alpha-krypton difluoride (at a pressure of 2 GPa) was studied in r2SCAN+D3(BJ) (remark: without LO-TO splitting), where its maximum zone-center phonon frequency (no LO-TO splitting) equals 499 cm⁻¹.
Pt2WS6 in C2/m, no. 12 was studied in rVV10 (remark: without LO-TO splitting), where its maximum zone-center phonon frequency (no LO-TO splitting) equals 335 cm⁻¹.
Within vdW-DF-C09, CaMgSe2 in P4/mmm (remark: without LO-TO splitting) is found to have a maximum zone-center phonon frequency (no LO-TO splitting) of 239 cm⁻¹.
Sc2Mg3O6 in R3m, no. 160 was studied in DFT (r2SCAN) (remark: without LO-TO splitting), where its maximum zone-center phonon frequency (no LO-TO splitting) equals 702 cm⁻¹.
Si2Ge3C in Imm2, no. 44 (ε_biax = +0.5% in the (001) plane) was studied in MACE-MPA-0 (machine-learned potential) (remark: without LO-TO splitting), where its maximum zone-center phonon frequency (no LO-TO splitting) equals 481 cm⁻¹.
In3Ga2AsBi4 in Imm2 was studied in DFT (r2SCAN) (remark: without LO-TO splitting), where its maximum zone-center phonon frequency (no LO-TO splitting) equals 193 cm⁻¹.
Within HSE12s, Pd3CaB in P4mm, no. 99 (+4.5% shear, axes [001] and [110]) (remark: without LO-TO splitting) is found to have a maximum zone-center phonon frequency (no LO-TO splitting) of 458 cm⁻¹.
Within r2SCAN+D3(BJ), Al2Te5 in Cmc21, no. 36 (ε_biax = +2% in the (001) plane) (remark: without LO-TO splitting) is found to have a maximum zone-center phonon frequency (no LO-TO splitting) of 382 cm⁻¹.
In the lab, unstrained TaNO (P21/c) shows a highest zone-centre phonon of 835 cm⁻¹ (powder, Raman at ambient conditions). TaNO in C2/m (-4.5% uniaxial strain along [001], other dimensions held) was studied in DFT (PBEsol) (remark: without LO-TO splitting), where its maximum zone-center phonon frequency (no LO-TO splitting) equals 1001 cm⁻¹.
Within DFT (PBEsol), NbB3 in R-3m, no. 166 (with the lattice vectors of MoB3) (remark: without LO-TO splitting) is found to have a maximum zone-center phonon frequency (no LO-TO splitting) of 916 cm⁻¹.
SnCoLa3 in Pm-3m, no. 221 (ε_biax = -1.6% in the (111) plane) was studied in hybrid DFT (HSE06) (remark: without LO-TO splitting), where its maximum zone-center phonon frequency (no LO-TO splitting) equals 133 cm⁻¹.
LiZrSi in P-6m2, no. 187 was studied in hybrid DFT (HSE06) (remark: without LO-TO splitting), where its maximum zone-center phonon frequency (no LO-TO splitting) equals 565 cm⁻¹.